Simulation summary

| Formula | Space group | Case | Method | Remark | Result | experiment |
|---|---|---|---|---|---|---|
| TlAlZr2O6 | Amm2, No. 38 | - | SevenNet-0 (machine-learned potential) | - | lowest q = 0 optical phonon frequency ν_opt (minus sign if imaginary) 37.20 cm^-1 | - |
| WTi3C4 | R-3m, No. 166 | -2% biaxial strain in the (0001) plane | GFN1-xTB (tight binding) | - | cell volume per atom 9.3 Å^3/atom | - |
| V2GeSn | P3m1, No. 156 | - | DFT (PBEsol) | doubtful | density of states N(E) averaged over approximately EF ± 0.2 eV 0.772 states/eV per atom | - |
| WMoO6 | Imma, No. 74 | +0.5% uniaxial strain along [010] | DFT (PBEsol) | - | calculated band gap 0.18 eV | - |
| CdHgSeTe | P3m1, No. 156 | - | PET-MAD-S 1.6 (machine-learned potential) | - | bulk modulus 41 GPa | - |
| In4Te2SeS | P3m1, No. 156 | - | PET-OMAD-S+D3(BJ) (machine-learned potential) | - | cell volume per atom 29.4 Å^3/atom | - |
| TiSi3O8 | C2/m | - | revTPSS | - | formation enthalpy -2.75 eV atom⁻¹ | - |
| Si2CGe | Pmn21, No. 31 | - | DFT (PBE) | - | density of states N(E) averaged over approximately EF ± 0.2 eV 0.173 states/eV per atom | - |
| H2MnFeO4 | Pmc21, No. 26 | at 4 GPa | DFT (PBEsol) | - | cell volume per atom 7.7 Å^3/atom | - |
| CaF2 | Fm-3m | -1% uniaxial strain along [001] | PBE0@PBE | - | calculated band gap 9.99 eV | unstrained CaF2 (Fm-3m): band gap = 12.6 eV |
| elpasolite dipotassium sodium aluminum hexafluoride | - | -1.5% biaxial strain in the (111) plane | DFT (PBEsol) | - | lowest q = 0 optical phonon frequency ν_opt (minus sign if imaginary) 34.75 cm^-1; average high-frequency dielectric constant 2.036; long-wavelength index of refraction (isotropic average) 1.427; ne − no 0.000 | unstrained K2NaAlF6 (Fm-3m): refractive index = 1.376 (at 589 nm) |
| CsCl-type ScAl | - | -1.5% biaxial strain in the (001) plane | MACE-MPA-0 (machine-learned potential) | without LO-TO splitting | highest-frequency Γ mode without LO–TO splitting 284 cm^-1 | - |
| Ge2SiN4 | Imma, No. 74 | -3% biaxial strain in the (001) plane, other dimensions held | DFT (PBE) | doubtful | strain energy per atom 32.73 meV atom⁻¹ | - |
| MoPd2NiGe2 | P-4m2, No. 115 | - | DFT (LDA) | - | density of states N(E) averaged over approximately EF ± 0.2 eV 1.055 states/eV per atom | - |
| Eu5Mn2C6 | R-3m, No. 166 | - | PBE+U | - | cell volume per atom 19.6 Å^3/atom | - |
| IrRhCo2 | Cm, No. 8 | -2% uniaxial strain along [010] | WC | - | density of states N(E) averaged over approximately EF ± 0.2 eV 1.443 states/eV per atom; average vF 3.089 10⁵ m/s; degree of spin polarisation around EF -0.20 %; largest local spin magnetic moment μ_spin 1.105 μ_B | - |
| CuPt-ordered GaAlAs2 | R3m | - | DFT (PBE) | - | lowest q = 0 optical phonon frequency ν_opt (minus sign if imaginary) 66.23 cm^-1 | - |
| beta-NiMn | - | - | DFT (PBEsol) | - | Poisson's ratio (Hill) 0.381 | - |
| TiGeO4 | Cmmm, No. 65 | -2% biaxial strain in the (100) plane | GW (G₀W₀@PBEsol) | - | calculated minimum vertical band gap 3.003 eV | - |
| La2WO6 | I-42m, No. 121 | - | DFT (PBE) | doubtful | electron effective mass m* 3.66 m₀ | - |
| Fe2CoPt3Ni2 | Pmmm | - | DFT (PBEsol) | - | lattice constant a 3.711 Å; cell parameter along the b axis 3.774 Å; cell parameter along the c axis 7.182 Å; mass density 14.42 g/cm3; average distance from each atom to its closest neighbor 2.563 Å | - |
| GeSi4 | R3m, No. 160 | +1.5% biaxial strain in the (0001) plane | Tersoff (force field) | - | cell volume per atom 21.0 Å^3/atom | - |
| LaYIn2O6 | P3m1, No. 156 | at 9 GPa | GW (G₀W₀@PBE) | - | calculated minimum vertical band gap 2.951 eV | - |
| ZnN2H4S | P21 | - | DFT (LDA) | doubtful: it includes the strain energy of another functional's geometry | formation enthalpy -0.51 eV atom⁻¹ | - |
| Li2IrFeO4 | R-3m, No. 166 | at 1.5 GPa | DFT (PBEsol) | - | density of states N(E) averaged over approximately EF ± 0.2 eV 0.671 states/eV per atom; degree of spin polarisation around EF -17.57 %; largest local spin magnetic moment μ_spin 3.889 μ_B | - |
| CuPt-ordered Ga2PAs | R3m | +1% biaxial strain in the (0001) plane | DFT (PBEsol) | - | lattice constant a 3.961 Å; cell parameter along the c axis 19.14 Å; mass density 4.700 g/cm3; average distance from each atom to its closest neighbor 2.388 Å; smallest first-neighbour distance of gallium 2.356 Å; maximum first-shell Ga–neighbour separation r_max 2.450 Å | - |
| ScGaAl2N4 | Cm, No. 8 | - | PW91 | - | calculated minimum vertical band gap 3.199 eV | - |
| Ga2Al3P2As3 | R3m, No. 160 | - | DFT (PBEsol) | without LO-TO splitting | highest-frequency Γ mode without LO–TO splitting 442 cm^-1 | - |
| ScInAl2N4 | P3m1, No. 156 | -2% biaxial strain in the (10-10) plane | GW (G₀W₀@PBE) | - | calculated minimum vertical band gap 2.566 eV | - |
| Zr3VC4 | Pm-3m | -1% biaxial strain in the (110) plane | DFT (r2SCAN) | - | mass density 6.465 g/cm3; average distance from each atom to its closest neighbor 2.276 Å; smallest first-neighbour distance of zirconium 2.276 Å; maximum first-shell Zr–neighbour separation r_max 2.293 Å; perpendicular strain ε⊥ along the (110) normal 0.520 % | - |
| GeSi3O8 | C2, No. 5 | - | SCAN | - | calculated band gap 5.42 eV | - |
| FeCoNi2 | R3m | - | DFT (PBE) | - | density of states N(E) averaged over approximately EF ± 0.2 eV 1.155 states/eV per atom; degree of spin polarisation around EF -73.00 %; largest local spin magnetic moment μ_spin 2.751 μ_B | - |